DFT results

crystal, space group, observed, functional, average volume per atom [Å³/atom]
B3 OZn, -, "OZn (P63mc): volume = 11.90 Å³/atom (293 K, diffraction)", DFT-r2SCAN, 11.8
rhombohedral Rb3Sb7, R3m, -, r²SCAN+rVV10, 40.9
Ta2NbB6, P6/mmm, -, DFT-PBE, 9.2
monoclinic B3LiO5, C2, "B3LiO5 (Pna21): volume = 8.95 Å³/atom (223 K, diffraction)", DFT-r2SCAN, 7.3
SrB4O7, P1, SrB4O7 (Pmn21): volume = 8.42 Å³/atom (diffraction), DFT-PBE, 11.1
tetragonal AgCd2GaTe4, I-4, -, DFT-HSE06, 33.1
K2H2F3(HF2), C2, -, DFT-r2SCAN, 12.6
rhombohedral Fe6N5, R-3m, -, DFT-r2SCAN, 10.8
LaCu2O4, I41/a, -, DFT-r2SCAN, 12.0
tetragonal Mg2PtZr7, P4/mmm, -, DFT-r2SCAN, 22.4
orthorhombic Li2O5Si2, C222_1, "Li2O5Si2 (Ccc2): volume = 11.23 Å³/atom (293 K, diffraction)", DFT-r2SCAN, 12.6
tetragonal FeIr2Mn, P4/mmm, -, DFT-r2SCAN, 13.6